Computed values

With DFT-r2SCAN, we obtain for NbVMoO8 (space group Cm) a mean atomic volume of 13.5 Å³/atom.
Calculations on RbCaAgTe2 (space group I-4m2) with HSEsol yield a mean atomic volume of 34.6 Å³/atom.
With DFT-r2SCAN, we obtain for Nb2Ir6B (space group Fm-3m) a mean atomic volume of 14.1 Å³/atom.
Calculations on PdPtS2 (space group Pmna) with DFT-r2SCAN yield a mean atomic volume of 18.8 Å³/atom.
As measured, NdTaO4 (C2/c) has a volume of 13.06 Å³/atom (diffraction). With r²SCAN+rVV10, we obtain for NdTaO4 (space group Cmc21) a mean atomic volume of 13.2 Å³/atom.
When Rh2S3 (Pbcn) is measured, the volume is 15.54 Å³/atom (diffraction). Calculations on rhodium(III) sulfide (space group Pbcn) (spin polarisation off) with DFT-PBE yield a mean atomic volume of 15.9 Å³/atom.
With DFT-PBEsol, we obtain for CsLaRu2O7 (space group P4/mmm) a mean atomic volume of 14.5 Å³/atom.
With r²SCAN+rVV10, we obtain for manganese(IV) oxyhydroxide (space group P1) a mean atomic volume of 8.1 Å³/atom.
Calculations on CeNi2Ga7 (space group Cmcm) with DFT-r2SCAN yield a mean atomic volume of 17.1 Å³/atom.
With DFT-r2SCAN, we obtain for strontium orthogermanate (space group P21/c) a mean atomic volume of 14.9 Å³/atom.
Calculations on Na2Rh3PtB4 (space group C222) with DFT-r2SCAN yield a mean atomic volume of 14.1 Å³/atom.
Calculations on EuGaSnH (space group P3m1) with DFT-r2SCAN yield a mean atomic volume of 20.9 Å³/atom.
In the lab, Tl2SnAs2S6 (P-3) shows a volume of 25.17 Å³/atom (diffraction). With DFT-PBE, we obtain for erniggliite (Tl2SnAs2S6) a mean atomic volume of 27.1 Å³/atom.
In the lab, Cs2GeF6 (Fm-3m) shows a volume of 20.18 Å³/atom (diffraction). With DFT-HSE06, we obtain for cesium hexafluorogermanate (space group Fm-3m) a mean atomic volume of 21.1 Å³/atom.
With DFT-r2SCAN, we obtain for Be3Al2Si5C8 (space group R3m) a mean atomic volume of 9.7 Å³/atom.
In experiments on BaGe5 (Imma), the volume is 23.24 Å³/atom (293 K, diffraction). Calculations on BaGe5 (space group Imma) with DFT-r2SCAN yield a mean atomic volume of 23.8 Å³/atom.
Calculations on Rb4Au5 (space group R-3m) with DFT-r2SCAN yield a mean atomic volume of 32.6 Å³/atom.
As measured, BaFeF4 (Cmc21) has a volume of 15.33 Å³/atom (diffraction). Calculations on BaFeF4 (space group I4/mcm) with r²SCAN+U yield a mean atomic volume of 17.0 Å³/atom.
Calculations on NaFeO(SO4) (space group C2/c) with DFT-r2SCAN yield a mean atomic volume of 11.4 Å³/atom.
With DFT-PBE, we obtain for Hf2NiCu (space group Pm) (spin polarisation off) a mean atomic volume of 16.8 Å³/atom.
With DFT-r2SCAN, we obtain for LuCmO3 (space group Cmcm) a mean atomic volume of 13.6 Å³/atom.
With r²SCAN+U, we obtain for Li3Co2FeO6 (space group C2/m) a mean atomic volume of 8.1 Å³/atom.
With r²SCAN+rVV10, we obtain for La2IBr2 (space group C2/m) a mean atomic volume of 35.7 Å³/atom.
With DFT-r2SCAN, we obtain for Cs2CoCl4 (space group Pnma) a mean atomic volume of 33.4 Å³/atom.
With DFT-r2SCAN, we obtain for scandium zirconate (space group R3) a mean atomic volume of 11.7 Å³/atom.
Calculations on RbMgCuC4 (space group I-4m2) with DFT-r2SCAN yield a mean atomic volume of 29.2 Å³/atom.
With DFT-r2SCAN, we obtain for NaMnN2 (space group I-42d) a mean atomic volume of 12.7 Å³/atom.
With DFT-r2SCAN, we obtain for Nb2WBC (space group Cmcm) a mean atomic volume of 12.5 Å³/atom.
With r²SCAN+rVV10, we obtain for CdSnSeBr2 (space group Pnma) a mean atomic volume of 29.1 Å³/atom.
With DFT-PBEsol, we obtain for Na2MgC4 (space group P42/nmc) a mean atomic volume of 17.4 Å³/atom.
Calculations on ThIr2B2 (space group Fddd) with DFT-r2SCAN yield a mean atomic volume of 15.1 Å³/atom.
Calculations on Na2CdGeSe4 (space group Pc) with r²SCAN+rVV10 yield a mean atomic volume of 28.3 Å³/atom.